We ran G0W0 with spin-orbit coupling on Ag2HgGeTeS3 (P1) and found that its computed band gap is 1.46 eV.
We ran DD-r2SCANH with spin-orbit coupling on cadmium silicon phosphide chalcopyrite and found that its computed band gap is 2.06 eV. In experiments on CdSiP2 (I-42d), the band gap is 2.2 eV.
When Ag2CdGeTeSe3 (P1, #1) is calculated with an optimally tuned hybrid with spin-orbit coupling, the computed band gap is 1.27 eV.
We ran an optimally tuned hybrid with spin-orbit coupling on AgMg2GaTe4 (I-42m, #121) and found that its computed band gap is 2.44 eV.
We ran HSE06+D3 on CdAl4As4Se (I-4) and found that its computed band gap is 2.33 eV.
When RbKSrNb6Cl18 (R3, #146) is calculated with HSE, the computed band gap is 1.65 eV.
When Ba7PbAl16O32 (P3, #143) is calculated with r2SCAN0, the computed band gap is 7.01 eV.
When Cu8Ga (I4/mmm, #139) is calculated with r²SCAN, the computed band gap is 0.00 eV.
When rock-salt lanthanum nitride is calculated with HSE, the computed band gap is 0.79 eV.
We ran HSE on Li4WO5 (I4, #79) and found that its computed band gap is 4.96 eV. Experimentally, Li4WO5 (P-1) has an optical gap of 4.12 eV (powder, absorption onset in UV-Vis diffuse reflectance).
When ordered BaZr0.125Ti0.875O3 (I4mm, #107) is calculated with HSE, the computed band gap is 3.35 eV.
We ran DD-r2SCANH with spin-orbit coupling on BiCuP2Se6 (R-3, #148) and found that its computed band gap is 1.73 eV. Measurements on BiCuP2Se6 (P-31c) find a band gap of 1.2 eV (powder, 295 K, diffuse reflectance).
We ran r2SCAN+rVV10 on ThGeTe4 (Cmc21, #36) and found that its computed band gap is 0.92 eV.
We ran HSE on Ca24CrRu5O36 (P-3) and found that its computed band gap is 0.00 eV.
We ran DD-r2SCANH with spin-orbit coupling on CaGe4O9 (C2) and found that its computed band gap is 6.86 eV.
When yttrium fluoroselenide (Cmcm, #63) is calculated with HSE, the computed band gap is 3.36 eV.
We ran HSE on strontium hafnate (Cmcm, #63) and found that its computed band gap is 5.64 eV. In experiments on SrHfO3 (cubic perovskite, Pm-3m), the band gap is 6.1 eV.
We ran HSE on HgPdP2O7 (C2/c, #15) and found that its computed band gap is 3.42 eV.
We ran GW (G0W0@r2SCAN) on Cs3ZnBr5 (I4/mcm, #140) (start: r²SCAN) and found that its computed band gap is 6.63 eV.
When BiScO4 (P-421m, #113) is calculated with HSE, the computed band gap is 1.84 eV.
We ran GW (G0W0@r2SCAN) on AlSiTe (R-3m, #166) (start: r²SCAN) and found that its computed band gap is 2.22 eV.
When ZnBe2Se3 (Cc) is calculated with HSE, the computed band gap is 3.52 eV.
When bismuth tantalate (Pnna, #52) is calculated with DD-r2SCANH with spin-orbit coupling, the computed band gap is 4.72 eV. Experimentally, BiTaO4 (phase not stated) has a band gap of 2.6 eV.
We ran HSE on InGaAsP (Pmm2) and found that its computed band gap is 1.15 eV.
We ran r²SCAN on Sc5ZrN4 (P-3m1, #164) and found that its computed band gap is 0.00 eV.
We ran HSE on CdAlSbSe (Pca21, #29) and found that its computed band gap is 1.78 eV.
We ran HSE on BaSn2P2 (R-3m, #166) and found that its computed band gap is 0.67 eV.
We ran r2SCAN+rVV10 on Mg3Si4O10(O2) (Cc, #9) and found that its computed band gap is 3.77 eV.
We ran HSE on Ba7TiN6 (Pbcn, #60) and found that its computed band gap is 2.14 eV.
We ran r2SCAN0 on Ba7HgAl16O32 (P1, #1) and found that its computed band gap is 5.31 eV.
When CdBeTe2 (I-42d, #122) is calculated with r2SCAN+rVV10, the computed band gap is 2.30 eV.
When magnesium zirconate (R3c, #161) is calculated with HSE, the computed band gap is 6.47 eV.